Calculated properties

According to LDA, NaAg₃ZrSe₄ (space group P4̄3m) has a volume of 26.2 Å³/atom.
At the MEAM (force field) level, cubic niobium monocarbide shows a volume of 11.9 Å³/atom. Experimentally, it has a volume of 11.16 Å³/atom (diffraction).
According to r²SCAN, SrNiAuCd (space group R3m) has a volume of 23.4 Å³/atom.
According to PET-OMat-S (machine-learned potential), VWB₂ (space group Amm2) (external pressure of 10 GPa) has a volume of 9.5 Å³/atom.
At the r²SCAN level, MgPd2Zn3 (space group P6/mmm) shows a volume of 16.0 Å³/atom.
At the PET-OMat-S (machine-learned potential) level, Ti2RhPtZn2 (space group P-6m2) shows a volume of 14.9 Å³/atom.
According to EAM (force field), Ti₄CuAg (space group Cmmm) (remark: doubtful: it relaxed to a cell whose proportions differ from the given one's by over 8%) has a volume of 17.0 Å³/atom.
At the r²SCAN level, BaRuIrAs₂ (space group I4̄m2) shows a volume of 21.6 Å³/atom.
According to r²SCAN, MgHgO₂ (space group R3̄m) (external pressure of 16 GPa) has a volume of 11.8 Å³/atom.
At the r2SCAN+SOC level, ZnPd₂Cu (space group Fm3̄m) (-1.6% equibiaxial strain in (110)) shows a volume of 13.3 Å³/atom.
According to r²SCAN, Pd₃In (space group Pm3̄m) (uniaxial strain ε = -0.8% along [110]) has a volume of 16.0 Å³/atom.
According to HSEsol, Cu₂TlAlSe₄ (space group I4̄) has a volume of 22.9 Å³/atom.